{"formula": "hexagonal Ni3Sn", "case": "(0001) surface plane, 8.4 Å slab", "xc": "RPBE", "WF [eV]": 4.59}
{"formula": "chalcopyrite CuInSe2", "sg": "#122", "case": "(110) surface plane, 4.1 Å slab", "measured": "CuInSe2 (chalcopyrite, I-42d): electron affinity = 4.58 eV (300 K)", "xc": "HSE06", "CBM depth below vacuum [eV]": 3.68}
{"formula": "NbWS2Se2", "sg": "#187", "xc": "PBE+D3(BJ)", "remark": "doubtful", "density of states within about 0.4 eV of the Fermi energy [states/eV per atom]": 0.393}
{"formula": "willemite-II Si3N4", "case": "neutral native N interstitial, 28-site supercell", "xc": "PBEsol", "maximum host-atom displacement [Å]": 0.511}
{"formula": "FeNiB", "sg": "Ima2", "xc": "PBEsol", "ΔH_f [eV/atom]": -0.30}
{"formula": "TiGeSi", "sg": "#44", "case": "(010) surface plane, 5.2 Å slab", "xc": "vdW-DF-C09", "density of states within about 0.2 eV of the Fermi energy [states/eV per atom]": 0.757}
{"formula": "In2ScGaO6", "sg": "#146", "case": "substitutional Sn impurity at the In site (site 2 of 2), 1-in-8 replacement", "xc": "r2SCAN+rVV10", "remark": "doubtful: it includes the strain energy of another functional's geometry", "substitution energy [eV]": 1.60}
{"formula": "Pb3SSe2", "sg": "#71", "xc": "MACE-MPA-0 (machine-learned potential)", "volume [Å3/atom]": 29.2}
{"formula": "PtCuAl4", "sg": "#166", "case": "(11-20) surface plane, 8.2 Å slab", "xc": "PBEsol", "density of states within about 0.2 eV of the Fermi energy [states/eV per atom]": 0.416}
{"formula": "ordered Al0.25In0.75P", "sg": "#215", "case": "neutral In-on-Al antisite defect, 32-site supercell", "measured": "Al0.25In0.75P (alloy, P63mc): band gap = 2.05 eV (nanostructure, 300 K, cathodoluminescence)", "xc": "r2SCANh", "calculated maximum gap around the Fermi energy [eV]": 2.100, "calculated HOMO-LUMO gap [eV]": 2.100}
{"formula": "YSc4N5", "sg": "#12", "case": "neutral vacant Sc site (site 1 of 2), 30-site supercell", "xc": "LDA", "remark": "doubtful", "net μ_spin per cell [μB]": 0.959}
{"formula": "CaC2-II", "sg": "#15", "xc": "HSE06", "calculated smallest valence-to-conduction band gap at the same k-point [eV]": 4.019}
{"formula": "YTaSe2S4", "sg": "#6", "xc": "r2SCAN+D3(BJ)", "mean nearest-neighbour distance of S [Å]": 2.204, "mean nearest-neighbour distance of Se [Å]": 2.482}
{"formula": "IrPt", "sg": "#166", "case": "neutral Pt-on-Ir antisite defect, Ir-rich limit, 32-atom supercell", "xc": "PET-OMat-S (machine-learned potential)", "formation energy [eV]": -0.28}
{"formula": "Co2PtAl", "sg": "I4/mmm", "xc": "PET-OMat-S (machine-learned potential)", "volume [Å3/atom]": 12.8}
{"formula": "SnCuO2", "sg": "#99", "case": "isolated sheet, 4L", "xc": "PBE+D3(BJ)", "remark": "doubtful", "WF [eV]": 4.92}
{"formula": "Sc2GaAlO6", "sg": "#146", "xc": "PBE", "average electron effective mass [m0]": 0.61}
{"formula": "t-HfO2", "case": "substitutional Nb impurity at the Hf site, (001)-oriented, in-plane biaxial strain of -2%, 1 of 8 sites doped", "xc": "PBEsol", "cell parameter a [Å]": 3.481, "cell length c [Å]": 5.179, "mean distance between the dopant and its 4 nearest neighbours [Å]": 2.000, "volumetric strain based on volume per atom [%]": -0.440}
{"formula": "Sn2ZnO3", "sg": "#11", "xc": "optB86b-vdW+U", "remark": "doubtful", "m_h* (harmonic average over directions) [m0]": 1.615}
{"formula": "HgZn2Te3", "sg": "#156", "case": "(11-20) surface plane, 8.8 Å slab", "xc": "HSE06@PBE", "VBM depth below vacuum [eV]": 5.54}
{"formula": "Ge4S2TeSe", "sg": "#6", "xc": "LDA", "ΔH_f [eV/atom]": -0.22}
{"formula": "YPtGa3", "sg": "#119", "case": "(100) surface plane, 4.1 Å slab", "xc": "r2SCAN", "WF [eV]": 4.21}
{"formula": "Mg3P2", "sg": "#164", "case": "(11-20) surface plane, 8.3 Å slab", "xc": "PBE", "remark": "doubtful: it includes the strain energy of another functional's geometry", "γ_surf [J/m^2]": 0.83}
{"formula": "InGa3TeSe3", "sg": "P1", "case": "Ge substituting for Ga (site 5 of 6), 1 in 12", "xc": "revTPSS", "remark": "doubtful", "net μ_spin per cell [μB]": 0.002, "largest atomic spin magnetic moment [μB]": 0.000}